Simulation summary

According to rVV10, a neutral N-on-Ag antisite in AgCN4H4 (space group P-1) (40-atom cell, from the pure elements) has a ΔEf of 3.70 eV.
At the PBEsol level, a (10-10) film of Ca3MnGa3Ge2 (about 12 Å thick (on the ordered crystal's own axes), with Y for the outermost Ca) shows a work function φ of 3.29 eV.
According to r2SCAN, a GaAl4N5(001) slab (space group Immm) (14.4 Å film) has an E_vac − E_CBM of 3.17 eV.
According to rVV10, a sheet of CaS2O6 (space group R3) (2 layers) (remark: doubtful) has an ionisation energy of 8.31 eV.
According to HSE06, a Mg3Y2Au4(0001) slab (space group P-3m1) (9.5 Å film) has a calculated bandgap of 0.00 eV.
According to PBEsol, a Hf_Nb[0] center in Hf3NbC2Si2 (space group P3m1) (32-atom cell, from the pure elements) has a ΔEf of -0.44 eV.
At the r2SCAN level, a Hg_Te[0] center (site 1 of 6) in Cd5HgTe6 (space group P1) (24-atom cell, from the pure elements) shows a ΔEf of 2.82 eV.
According to r2SCAN, the (001) surface of Au5Cu2 (space group C2/c) (10.8 Å film) (remark: doubtful: the cells may differ in a second way, such as a distortion that only some of them made, so their differences needn't come from the stated change) has a ⟨dNN⟩ of 2.569 Å, a vertical distance between the film's topmost and bottommost nuclei of 9.686 Å and a minimum atomic pair distance r_min of 2.490 Å.
As measured, undoped Ca2ZnN2 (crystalline Ca2ZnN2, I4/mmm) has a band gap of 1.6 eV (powder). At the LDA level, a Cu_Zn center in Ca2ZnN2 (space group I4/mmm) (1 in 5) shows a calculated largest eigenvalue gap in the neighborhood of the Fermi level of 0.549 eV and a calculated HOMO-LUMO gap of 0.000 eV.
According to LDA, the (110) surface of TiRuCoAl (space group F-43m) (8.3 Å film) (remark: doubtful: it includes the strain energy of another functional's geometry) has a surface energy per unit area of 2.81 J m-2.
At the PBEsol level, a (110) film of Sc3GaO (about 13 Å thick (on the ordered crystal's own axes)) shows a work function φ of 3.09 eV.
According to r2SCAN, the (110) surface of Mg2NbPd3 (space group P4/mmm) (4.1 Å film) has a surface energy per unit area of 1.60 J m-2.
According to r2SCAN, a Pd_Zn center in zinc-blende ZnS (space group F-43m) (1 in 16) has a unit cell dimension a of 5.397 Å, an average distance from the dopant site to its 4 nearest neighbors of 2.401 Å and a per-atom volume change ΔV/V0 of 0.466 %.
According to HSEsol, a Zn4Al3(0001) slab (space group P63/m) (4.6 Å film) has a calculated bandgap of 0.00 eV.
According to PBEsol+DMFT, Ti5O (space group C2/c) has a largest lasting magnetic moment of any d shell in the paramagnetic regime of 0.117 Bohr magnetons, a max. instantaneous d moment of 1.649 Bohr magnetons and a mass enhancement m*/m of 1.236.
According to r2SCAN, a Sb_S center (site 2 of 7) in Ta3WS7Se (space group Cm) (1 in 21) has a density of electronic states g(E) within roughly 0.4 eV on either side of the Fermi level of 0.483 states/eV per atom.
At the HSE06 level, Ti6CoCu5 (space group Cmm2) shows a density of electronic states g(E) within roughly 0.4 eV on either side of the Fermi level of 0.485 states/eV per atom.
According to MS-B86bl, a (110) film of YbIr (about 12 Å thick, with Co for the outermost Ir) (remark: 4f moments left out) has a net magnetic moment μ of 0.43 Bohr magnetons per atom.
According to r2SCAN, a Zn_Al center in AgAlGeO4 (space group I-4) (1 in 5) has a unit cell dimension a of 5.061 Å, a cell parameter along the c axis of 7.813 Å, an average distance from the dopant site to its 4 nearest neighbors of 1.934 Å and a per-atom volume change ΔV/V0 of -0.071 %.
At the r2SCAN+D3(BJ) level, a V_Mo[0] center (next to 6 S) in Mo3S3Se2Te (space group P3m1) (36-atom cell) (remark: doubtful: the moment doesn't fit the electron count, so bands are partly filled on this k-mesh) shows a calculated HOMO-LUMO gap of 0.000 eV.
At the vdW-DF2 level, a sheet of MgGe2I6 (space group C2/m) (1 layer) (remark: doubtful: it includes the strain energy of another functional's geometry) shows an E_f of -0.91 eV atom⁻¹.
According to PBEsol, a C_i[0] center in MnHfAs2 (space group P-3m1) (32-atom cell, from the pure elements) has a ΔEf of 2.34 eV.
According to PBEsol, a PtSeTe(010) slab (space group C2/m) (9.9 Å film) has a work function φ of 5.02 eV.
According to GW (G0W0@r2SCAN), a Cl_N center (site 2 of 2) in AgC4N3 (space group Ima2) (1 in 12) has a calculated largest eigenvalue gap in the neighborhood of the Fermi level of 3.840 eV and a calculated HOMO-LUMO gap of 3.840 eV.